At the DFT (LDA) level, the lithium rhodium selenide LiRhSe2 in R-3m shows a hole conductivity effective mass (directional harmonic mean) of 1.645 mₑ.
At the BEEF-vdW level, WMoSSe2Te in P3m1 (+2% biaxial strain in the (0001) plane) shows an E_strain of 9.761 meV atom⁻¹ and an average in-plane normal stress (+ tensile, − compressive) of 3.475 GPa.
According to optPBE-vdW, the La-Pd compound LaPd3 in P63/mmc has a theoretical energy band gap of 0.00 eV. In the lab, LaPd3 (Pm-3m) shows a band gap of 0 eV (a metal, no gap).
At the DFT-r2SCAN level, Ag2PdO2 in Immm shows a ρ_calc of 8.827 g/cm^3, a mean nearest-neighbour distance of 2.242 Å, a lattice parameter along the a axis of 2.959 Å, a lattice constant b of 5.628 Å, a c lattice constant of 8.001 Å and a ⟨d⟩ from the Ag site to its 17 NNs of 2.960 Å. In experiments on Ag2PdO2 (Immm), a = 3.008, b = 4.555, c = 9.898 Å (diffraction, on the paper's own axes).
At the DFT-PBEsol level, Mg2RuFeO6 in R3 (R3 order with 23% unlike pairs) (remark: doubtful) shows a maximum atom-resolved spin moment of 3.612 μB and a relative energy taking the R3 atomic ordering with 100% unlike-species pairs as zero of 26.32 meV atom⁻¹.
At the DFT-PBEsol level, BaMgYTaO6 in F-43m shows an atomic volume of 12.5 Å^3/atom.
At the DFT-HSE06 level, a two-dimensional (2D) nanosheet of neptunium triiodide (NpI3) shows a maximum atom-resolved spin moment of 3.967 μB.
At the r2SCAN+D4 level, the Lu-Au compound LuAu2 in P6/mmm shows a near-Fermi-level density of states (DOS, window half-width ≈ 0.2 eV) of 0.577 states/eV per atom and an average electron speed at the Fermi level of 6.142 10⁵ m/s.